{"formula": "InAlAs2", "sg": "P3m1", "case": "(11-20) surface, 10.4 Å film", "xc": "MS2", "calculated min. direct gap [eV]": 1.533}
{"formula": "Mg2Be4P3N(010) slab", "sg": "Cm", "case": "3.5 Å film", "xc": "HSE06@PBE", "calculated min. direct gap [eV]": 3.258}
{"formula": "PbSe", "case": "film, in (110) orientation,, about 9 Å thick, with Ge for the outermost Pb", "xc": "PBEsol", "calculated min. direct gap [eV]": 0.599}
{"formula": "Rb2Cs2Se3S3", "sg": "Cm", "xc": "PBE0@PBE", "calculated min. direct gap [eV]": 2.687}
{"formula": "2H-MoTe2", "sg": "P6_3/mmc", "measured": "smallest direct gap = 1.06 eV (spectroscopic ellipsometry)", "xc": "rev-vdW-DF2", "calculated min. direct gap [eV]": 0.956}
{"formula": "YSc2InN4(100) slab", "sg": "I4/mmm", "case": "4.6 Å film", "xc": "HSEsol", "calculated min. direct gap [eV]": 2.139}
{"formula": "SnGe(0001) slab", "sg": "R-3m", "case": "7.1 Å film, hydrogen-capped", "xc": "PBE", "remark": "doubtful: the gap is so narrow that the bands may be crossed or inverted", "calculated min. direct gap [eV]": 0.107}
{"formula": "Ta2AsP(010) slab", "sg": "Imm2", "case": "3.4 Å film", "xc": "PBE+SOC", "remark": "doubtful: the gap is so narrow that the bands may be crossed or inverted", "calculated min. direct gap [eV]": 0.049}